Calculations on Al6P2AsSb3 [P3m1, trigonal] with HISS yield a computed energy band gap of 1.3 eV.
Calculations on Pt3Zn [I4/mmm] (on the lattice of Ir3Zn) with HISS+SOC yield a computed energy band gap of 0.0 eV.
With hybrid DFT (HSE06), we obtain for ZrMo2O8 [Pmn21] (-1.6% biaxial strain in the (001) plane) a computed energy band gap of 4.6 eV.
Calculations on ordered Si0.5Ge0.5 [Pmma, orthorhombic] (+4.5% biaxial strain in the (010) plane, other dimensions held) with DFT (LDA) yield a computed energy band gap of 0.0 eV. As measured, Si0.5Ge0.5 (alloy, amorphous) has an optical gap of 1.43 eV (film, hydrogenated a-Si,Ge:H, about 50 at.% Ge, magnetron sputtered, Tauc plot).
Calculations on K2SrCd2S4 [C2/m, monoclinic] with hybrid DFT (HSE06) yield a computed energy band gap of 2.7 eV.
With hybrid DFT (HSE06), we obtain for Ti3C2Ge MAX phase (+1.6% biaxial strain in the (0001) plane, other dimensions held) a computed energy band gap of 0.0 eV. When unstrained Ti3C2Ge (MAX phase, P63/mmc) is measured, the band gap is 0 eV (a metal, no gap).
With rVV10, we obtain for ordered Si0.5Ge0.3Sn0.2 [R3m, rhombohedral] (at 1 GPa) a computed energy band gap of 0.0 eV.
With r2SCAN+D3(BJ), we obtain for Mg5ZnSe6 [Cm, monoclinic] a computed energy band gap of 3.0 eV.
Calculations on perovskite strontium ferrate(IV) (+3% biaxial strain in the (110) plane) with PBEsol+DMFT yield a computed energy band gap of 0.0 eV. In the lab, SrFeO3 (Pm-3m) shows a band gap of 0.0 eV (film, ellipsometry).
With HSEsol, we obtain for NbNiPt [C2/c, monoclinic] a computed energy band gap of 0.0 eV.
With DFT-PBEsol, we obtain for Hg2Zn3S2Te3 [R3m] (+1% biaxial strain in the (10-10) plane) a computed energy band gap of 0.0 eV.
Calculations on carborundum [P-6m2, hexagonal] (at 2 GPa) with hybrid DFT (HSE06) yield a computed energy band gap of 2.4 eV. In experiments on SiC (phase not stated) at ambient pressure, the band gap is 2.3 eV (298 K, one of two polymorphs).
With optB88-vdW, we obtain for ordered Cs0.5K0.5MgSb0.25As0.75 [I4mm, tetragonal] (+1.5% biaxial strain in the (001) plane, other dimensions held) a computed energy band gap of 0.9 eV.
Calculations on NbAs [I41md] (+3.6% shear strain between [100] and [001]) with hybrid DFT (HSE06) yield a computed energy band gap of 0.0 eV. Experimentally, unstrained NbAs (I41md) has a band gap of 0 eV (metallic, no gap).
Calculations on Ru3CuAl2 [P3m1] with r2SCAN-L yield a computed energy band gap of 0.0 eV.
Calculations on Al2NP [P3m1, trigonal] with hybrid DFT (HSE06) yield a computed energy band gap of 0.3 eV.
Calculations on SrCa5P3At3 [Cm, monoclinic] (at 6 GPa) with hybrid DFT (HSE06) yield a computed energy band gap of 2.1 eV.
With GW (G0W0 from r2SCAN), we obtain for CrGeF6 [P-1, triclinic] (on the lattice of CuGeF6) a computed energy band gap of 3.6 eV.
With DD-PBE0, we obtain for beryllium monosulfide [P-3m1, trigonal] a computed energy band gap of 5.2 eV. When BeS (F-43m) is measured, the band gap is 5.5 eV.
Calculations on magnesium metasilicate ilmenite (+1.5% uniaxial strain along [1-100]) with TASK yield a computed energy band gap of 8.6 eV. When unstrained MgSiO3 (enstatite, Pbca) is measured, the band gap is 8.8 eV (300 K, normal-incidence specular reflectance).
Calculations on ordered Cs2Se0.5Te0.5 [P4/mmm, tetragonal] with DD-r2SCANH yield a computed energy band gap of 3.5 eV.
Calculations on Ta3In [P4/mmm] (+1.2% biaxial strain in the (100) plane) with rev-vdW-DF2 yield a computed energy band gap of 0.0 eV.
With DFT-PBEsol, we obtain for Sr2Fe2OSe2F2 [I4/mmm, tetragonal] a computed energy band gap of 0.0 eV.
With AM05, we obtain for LaAg4In2 [I4/mmm, tetragonal] a computed energy band gap of 0.0 eV.
Calculations on AuRhO2 [P63/mmc, hexagonal] with HSE12s yield a computed energy band gap of 2.0 eV.
With DD-PBE0, we obtain for Sr2CaO2ClBr [I4mm] a computed energy band gap of 5.8 eV.
Calculations on Mg2Zn2CdS2Te3 [Cm] with hybrid DFT (HSE06) yield a computed energy band gap of 1.9 eV.
Calculations on AuCu2Zn [I-4m2] with optB86b-vdW yield a computed energy band gap of 0.0 eV.
Calculations on MgMn3OTe3 [C2] with DFT-PBEsol (remark: doubtful: the gap is so narrow that the bands may be crossed or inverted) yield a computed energy band gap of 0.1 eV.
Calculations on Sr2CuZnN [P4/mmm, tetragonal] with DFT-PBEsol yield a computed energy band gap of 0.0 eV.
Calculations on ordered ZnSn0.5Si0.5AsP [P1, triclinic] with hybrid DFT (HSE06) yield a computed energy band gap of 1.8 eV.
Calculations on Ca3In3S3ICl2 [Cm, monoclinic] with mTASK yield a computed energy band gap of 3.6 eV.